Calculations on Cu2Al2SSe3 (space group No. 5) with RPBE (remark: doubtful: it includes the strain energy of another functional's geometry) yield a heat of formation of -0.62 eV per atom.

With revPBE, we obtain for Ba2HfTiO6 (space group P4/mmm) (at 1.5 GPa) a V/N of 14.2 Å³/atom.

With PBEsol, we obtain for Ge3Si3N8 (space group No. 5) (biaxial ε∥ = +2%, (010) plane) (remark: doubtful) a hole conductivity effective mass (directional harmonic mean) of 1.384 m_0.

With GFN1-xTB (tight binding), we obtain for ZrTi3O8 (space group No. 3) (remark: doubtful) an electron band mass of 4.51 m_0.

Calculations on InGaS2 (space group No. 187) (pressure: 1.5 GPa) with HSE06 yield a calculated lowest direct bandgap of 1.975 eV.

With MACE-MPA-0 (machine-learned potential), we obtain for SiSn (space group No. 156) (biaxial ε∥ = +3%, (0001) plane) an energy relative to the unstrained structure of 13.22 meV/atom and a mean in-plane stress σ∥ (positive = tensile) of 2.481 GPa.

With PBE, we obtain for MgZnO2 (space group No. 156) (under uniaxial strain of +0.8% in the [0001] direction) a calculated bandgap of 1.70 eV. When Mg0.5Zn0.5O (alloy) is measured, the band gap is 4.5 eV (film, metastable solid solution).

Calculations on FeCoNi2 (space group No. 47) (biaxial ε∥ = -1%, (001) plane) with PBEsol yield a magnetic moment of 1.38 μ_B/atom.

Calculations on In2AlP3 (space group No. 164) with vdW-DF-cx yield a calculated bandgap of 0.00 eV.

With HSE06, we obtain for an ultrathin sheet of Ge2MoCrTe6 (uniaxially strained in-plane by +0.5%, normal to a shortest lattice vector) a maximum spin magnetic moment on a single atom of 3.378 μ_B.

Calculations on LaAlSc2O6 (space group No. 123) with LAK (remark: doubtful: it includes the strain energy of another functional's geometry) yield a heat of formation of -2.71 eV per atom.

Calculations on CsCl-type lithium auride with PET-OMat-S (machine-learned potential) yield a V/N of 15.2 Å³/atom.

With PBE, we obtain for GaAlO3 (space group P21) (-0.75% uniaxial strain along [100]) an electron band mass of 0.41 m_0.

With LDA, we obtain for LaYTe6 (space group No. 38) (biaxial ε∥ = +1%, (001) plane) (remark: doubtful) a N(E) within ~0.2 eV of EF of 0.302 states/eV per atom.

Calculations on InAlPAs (space group No. 156) with LDA (remark: without LO-TO splitting) yield a maximum zone-center phonon frequency (no LO-TO splitting) of 414 cm^-1.

Calculations on rock salt columbium carbide with PBE yield a N(E) within ~0.2 eV of EF of 0.373 states/eV per atom, an avg. Fermi velocity vF of 8.007 10⁵ m/s, a polycrystalline shear modulus in the Voigt-Reuss-Hill approximation of 201.3 GPa, an E_Hill of 494.0 GPa, a stiffness matrix element C11 of 661.6 GPa and a stiffness matrix element C12 of 121.9 GPa. Experimentally, NbC (Fm-3m) has a shear modulus of 198 GPa (room-temperature experiment of Brown et al. 1966), a Young's modulus of 580 GPa, a C11 of 620 GPa (rock salt, single crystal) and a C12 of 200 GPa (rock salt, single crystal).

Calculations on W3MoS8 (space group No. 44) with PET-OMAD-S+D3(BJ) (machine-learned potential) yield a V/N of 16.5 Å³/atom.

Calculations on Hf3ZrO8 (space group No. 111) with HSE06@PBE yield a calculated bandgap of 6.42 eV.

Calculations on InGaAsSb (space group No. 156) (+1% biaxial strain in (0001), no Poisson relaxation) with PBE yield a N(E) within ~0.2 eV of EF of 0.120 states/eV per atom, an energy relative to the unstrained structure of 1.774 meV/atom and a mean in-plane stress σ∥ (positive = tensile) of 0.975 GPa.

Calculations on WS2 (space group P21/c) with MACE-MPA-0 (machine-learned potential) yield a heat of formation of -0.38 eV per atom. Measurements on WS2 (hexagonal, P63/mmc) find a formation enthalpy of -259.4 kJ/mol (298 K).

Calculations on Ni5Cu3Al4 (space group No. 156) with PBEsol yield a N(E) within ~0.4 eV of EF of 0.490 states/eV per atom.

Calculations on AlGaV2Se8 (space group C2) with PBEsol yield a V/N of 25.1 Å³/atom.

With PBE, we obtain for beta-trisilicon tetranitride (+2% biaxial strain in (10-10), no Poisson relaxation) an electron band mass of 0.50 m_0. In the lab, Si3N4 (amorphous) shows an electron mass of 0.5 m_e (film, approximate value).

Calculations on ZrGeSi (space group No. 43) (pressure: 1.5 GPa) with PBE yield a length of lattice vector a of 5.171 Å, a b of 9.073 Å, a cell length c of 8.808 Å, a crystallographic density Dx of 6.170 g/cm³, an avg. NN distance rNN of 2.695 Å and an average Zr-site bond length (10 nearest neighbors) of 2.869 Å.

With MACE-MPA-0 (machine-learned potential), we obtain for Hg4TeSSe2 (space group No. 6) a polycrystalline shear modulus in the Voigt-Reuss-Hill approximation of 12.74 GPa, an E_Hill of 34.49 GPa, a Poisson's ratio (Voigt–Reuss–Hill average) of 0.353, a longitudinal sound velocity vl (polycrystalline) of 2.763 km s⁻¹, a polycrystalline transverse sound velocity of 1.316 km s⁻¹ and a Debye temperature (elastic) of 139.4 K.

Calculations on NaMnH3 (space group No. 221) with PW91 (remark: not the ground state) yield a maximum spin magnetic moment on a single atom of 3.773 μ_B.

With PBEsol, we obtain for PtCuAsS2 (space group Cmc21) (+2.4% uniaxial strain along [010]) (remark: doubtful) a N(E) within ~0.2 eV of EF of 0.106 states/eV per atom.

Calculations on ScCl3 (space group R-3) (+4.5% biaxial strain in the (0001) plane) with PET-OMat-S+D3(BJ) (machine-learned potential) (remark: without LO-TO splitting) yield a maximum zone-center phonon frequency (no LO-TO splitting) of 325 cm^-1.

Calculations on Pb5SiC2 (space group P3m1) (+1.5% biaxial strain in the (0001) plane) with r2SCAN yield a V/N of 23.7 Å³/atom.

With r2SCAN, we obtain for Ag2In (space group P63/mmc) a N(E) within ~0.2 eV of EF of 0.227 states/eV per atom.

With PET-OMat-S (machine-learned potential), we obtain for Ru2Cu (space group P4/mmm) a heat of formation of 1.06 eV per atom.

With PBE+D3(BJ), we obtain for 2H-SnS2 (space group P-3m1) (-2.4% uniaxial strain along [1-100]) a calculated bandgap of 1.14 eV. In experiments on unstrained SnS2 (berndtite, P-3m1), the band gap is 2.1 eV.